How well do first-principles methods describe C5H5NS (P21/c)?

### Volume
| source | value | notes |
|---|---|---|
| r²SCAN+rVV10 | 10.22 Å³/atom | calculated |
| lab | 10.82 Å³/atom | 173 K, diffraction |